α-WB (I41/amd) was studied in PBE0, where its lattice constant a equals 3.122 angstrom and its c lattice constant equals 16.863 angstrom. When it is measured, a = 3.115, c = 16.93 Å (α, MoB type).
LaIr3 (R-3m) was studied in r²SCAN+D4, where its lattice constant a equals 5.370 angstrom and its c lattice constant equals 26.488 angstrom. As measured, LaIr3 (R-3m) has a = 5.32, c = 26.34 Å (rhombohedral PuNi3 type, hexagonal setting, diffraction).
Within rVV10, SrIn2As2 (P63/mmc) is found to have a lattice constant a of 4.326 angstrom and a c lattice constant of 18.349 angstrom. When it is measured, a = 4.215, c = 18.067 Å (hexagonal).
URu2Si2 (I4/mmm) was studied in optB86b-vdW, where its lattice constant a equals 4.134 angstrom and its c lattice constant equals 9.514 angstrom. When it is measured, a = 4.124, c = 9.582 Å (body-centred tetragonal).
Within MS2, rhombohedral bismuth iodide is found to have a lattice constant a of 7.673 angstrom and a c lattice constant of 21.948 angstrom. In experiments on it, a = 7.498 Å (BiI3 type).
CaC2-type barium acetylide was studied in rVV10, where its lattice constant a equals 4.371 angstrom and its c lattice constant equals 7.231 angstrom. In experiments on it, a = 4.4, c = 7.06 Å (C11 type).
Within GGA-PBEsol, trippkeite copper(II) metaarsenite is found to have a lattice constant a of 8.690 angstrom and a c lattice constant of 5.563 angstrom. When CuAs2O4 (P42/mbc) is measured, a = 8.55 Å (trippkeite).
Within HSE06+D3, alpha-lanthanum carbide is found to have a lattice constant a of 3.888 angstrom and a c lattice constant of 6.502 angstrom. Experiment gives LaC2 (I4/mmm) a = 3.94, c = 6.572 Å (body-centred tetragonal).
orthorhombic palladium disulfide was studied in r²SCAN, where its lattice constant a equals 5.480 angstrom, its b equals 5.568 angstrom and its c lattice constant equals 7.890 angstrom. When PdS2 (Pbca) is measured, a = 5.46, b = 5.541, c = 7.531 Å (powder, on the paper's own axes).
orthorhombic tin(II) selenide (Pnma) was studied in BEEF-vdW, where its lattice constant a equals 12.069 angstrom, its b equals 4.229 angstrom and its c lattice constant equals 4.708 angstrom. Experimentally, it has a = 11.518, b = 4.162, c = 4.444 Å (orthorhombic Pnma layered, 295 K, Pnma setting, X-ray diffraction, on the paper's own axes).
Within vdW-DF3-opt2, Co2MnGe (Fm-3m) is found to have a lattice constant a of 5.689 angstrom. In experiments on Co2MnGe (Fm-3m), a = 5.749 Å (Heusler).
Within r²SCAN+D4, LiMgVO4 (Cmcm) is found to have a lattice constant a of 5.608 angstrom, a b of 8.546 angstrom and a c lattice constant of 6.195 angstrom. When it is measured, a = 5.628, b = 8.612, c = 6.238 Å (293 K, diffraction, on the paper's own axes).
Within HSE06+D3, La4FeSb2Se10 (Pbcm) (remark: D3 may have made this false) is found to have a lattice constant a of 15.391 angstrom, a b of 7.803 angstrom and a c lattice constant of 13.785 angstrom. As measured, it has a = 15.596, b = 7.869, c = 13.96 Å (293 K, diffraction, on the paper's own axes).
Within PBE+D3, CDP (CsH2PO4) (P21/m) is found to have a lattice constant a of 4.927 angstrom, a b of 6.343 angstrom, a c lattice constant of 7.925 angstrom and a crystallographic angle β of 108.61 °. In the lab, CsH2PO4 (P21/m) shows a = 7.912, b = 6.383, c = 4.88 Å (X-ray diffraction, on the paper's own axes).
Ru3Sn7 (Im-3m) was studied in GGA-PBE, where its lattice constant a equals 9.472 angstrom. Experiment gives it a = 9.351 Å (Ir3Sn7 type (D8f)).
Within GGA-PBE, layered lithium cobaltate (R-3m) is found to have a lattice constant a of 2.850 angstrom and a c lattice constant of 14.021 angstrom. When it is measured, a = 2.817, c = 14.045 Å (layered rhombohedral).